{"compound": "wurtzite CdO", "method": "PBEsol", "volume [Å³ per atom]": 16.3, "lab value": "CdO (Fm-3m): volume 12.95 Å³/atom (diffraction)"}